First-principles data

| Crystal | Symmetry | Theory | Result | measured |
|---|---|---|---|---|
| CeYNi2P2 | P-3m1 | r2SCAN | D_calc 6.53 g/cm^3; ΔE vs. competing phases -1 meV per atom; cohesive energy 5.34 eV/atom; density of states at the Fermi level 0.47 per eV per atom | - |
| NaBa2IO6 | Fm-3m | PBE | heat of formation -1.78 eV/atom | - |
| Na2HgO2 | I4/mmm | r2SCAN | mean atomic volume 15.2 Å^3/atom | volume 15.58 Å³/atom (diffraction) |
| Hf4B2O | R-3m | r2SCAN | D_calc 12.63 g/cm^3; cohesive energy 7.02 eV/atom; density of states at the Fermi level 0.567 per eV per atom | - |
| LiCrVO3 | C2/m | r2SCAN+U | maximum local magnetic moment 2.40 μB; magnetization 0.00 T; FM stabilisation energy against the most favourable competing order -170.9 meV per magnetic atom | - |
| BiGeTaO6 | Cc | r2SCAN+rVV10 | mean atomic volume 13.3 Å^3/atom | - |
| LiAlSe2 (lithium aluminum selenide) | I-42d | HSEsol | total magnetic moment per atom 0.00 μB/atom | - |
| ScAlSi | I4/mmm | r2SCAN | heat of formation -0.59 eV/atom | - |